Computed values

crystal	space group	system	theory	remark	result	expt.
Nb6AlSiC4	P-6m2, hexagonal	-	PBE	-	volume per atom 13.3 Å^3/atom	-
NbW2Mo	Pmmm, orthorhombic	-	RPBE	-	E_form -0.08 eV per atom	-
BaSrHf2O6	Cmmm, orthorhombic	-	PBEsol	-	volume per atom 13.9 Å^3/atom	-
Cd2SSe	P-4m2	-	rev-vdW-DF2	-	volume per atom 27.7 Å^3/atom	-
W4Se5Te3	P3m1, trigonal	ε_[1-100] = -0.75%, uniaxial	PET-OMat-S+D3(BJ) (machine-learned potential)	-	volume per atom 21.5 Å^3/atom	-
Cd2AsCl	R-3m	at 2 GPa	PBE	-	calculated bandgap energy 0.00 eV	-
Sc3In2AlN6	C2/m, monoclinic	(001) biaxial strain, ε = +3%	PBE	-	calculated bandgap energy 1.61 eV	-
CoNiO4	-	2D sheet	rVV10+U	-	IP 8.67 eV	-
Hg2MgSe2Te	Immm, orthorhombic	-	PBEsol	-	DOS within ~0.2 eV of E_F 0.376 states/eV per atom	-
In6SbAs5	P3m1, trigonal	-	PBEsol	-	volume per atom 29.2 Å^3/atom	-
Mo2S3Se	C2/m, monoclinic	-	GFN1-xTB (tight binding)	-	effective mass of electrons 1.06 m_0	-
TaSi4C5	R3m, rhombohedral	-	SevenNet-0 (machine-learned potential)	without LO-TO splitting	highest Γ-point phonon frequency 818 cm-1	-
Si5C4Ge	R3m	-	rev-vdW-DF2	-	DOS within ~0.2 eV of E_F 0.187 states/eV per atom	-
ZrWN2	P-6, hexagonal	(10-10) biaxial strain, ε = -1.5%	MACE-MPA-0 (machine-learned potential)	-	strain energy -2.375 meV per atom; direction-averaged in-plane stress σ_ip (positive for tension) -1.232 GPa	-
Si6C5Ge	Cm, monoclinic	(001) biaxial strain, ε = -0.5%	PBE	-	DOS within ~0.4 eV of E_F 0.104 states/eV per atom; strain energy 0.891 meV per atom; direction-averaged in-plane stress σ_ip (positive for tension) -2.230 GPa	-
Pd4C	Pm-3m, cubic	-	PBE	-	volume per atom 14.0 Å^3/atom	-
CaMnO3	R-3, rhombohedral	-	PBEsol+U	-	highest spin magnetic moment among all atomic sites 2.849 Bohr magnetons	CaMnO3 (perovskite, Pnma): ordered moment = 2.6 μB (for Mn, neutron diffraction)
TaPI	P3m1, trigonal	-	r2SCAN+D3(BJ)	-	ρ 8.017 g/cm^3; mean distance to the closest neighbouring atom 2.601 Å; a 3.543 Å; c-axis length 25.82 Å	-
TaWS4	P-6m2, hexagonal	-	PBE+D3(BJ)	-	volume per atom 18.1 Å^3/atom	-
RuV2WO10	Pmn21, orthorhombic	(001) biaxial strain, ε = +3%	r2SCAN	doubtful	strain energy 11.68 meV per atom	-
CdCoO2	Pmmm, orthorhombic	-	SCAN	-	highest spin magnetic moment among all atomic sites 2.672 Bohr magnetons	-
zinc-blende AlAs	-	-	PBE+D3(BJ)	-	calculated minimum direct band gap 2.012 eV	smallest direct gap = 3.1 eV (0 K, at zone centre)
Pb2SSe	-	sheet, +0.5% biaxial strain in its plane	HSE06@PBE	-	IP 4.59 eV	-
Fe2Pt3Ni3	Cmmm, orthorhombic	-	revTPSS	-	magnetic moment 1.24 μ_B/atom	-
Li3Hg	Fm-3m, cubic	(110) biaxial strain, ε = +1.6%	revPBE+D3(BJ)	-	DOS within ~0.2 eV of E_F 0.415 states/eV per atom; Fermi velocity averaged over the Fermi surface 7.934 10⁵ m/s	-
WMoN2	P3m1, trigonal	(0001) biaxial strain, ε = -1.5%	PET-MAD-S 1.6 (machine-learned potential)	-	strain energy 2.943 meV per atom; direction-averaged in-plane stress σ_ip (positive for tension) -2.717 GPa	-
NiAs-type PtSb	P63/mmc, hexagonal	(0001) biaxial strain, ε = +1%	PBE	-	volume per atom 21.7 Å^3/atom	unstrained PtSb (P63/mmc): volume = 20.10 Å³/atom (diffraction)
ZrOS	P213	-	PW91	-	calculated bandgap energy 2.38 eV	-
Sr3O2Se	P-3m1, trigonal	-	LDA (VWN)	-	calculated minimum direct band gap 1.676 eV	-
Zr2PtNiSi4	Pm, monoclinic	-	PET-OMat-S (machine-learned potential)	-	volume per atom 15.3 Å^3/atom	-
Ir	Im-3m	-	r2SCAN+rVV10	-	volume per atom 14.8 Å^3/atom	Ir (Fm-3m): volume = 14.15 Å³/atom (diffraction)
PbSrTi2O6	P4mm	on the lattice of BaSrTi2O6	PBEsol	doubtful	harmonic mean of the directional hole effective masses 1.568 m_0	-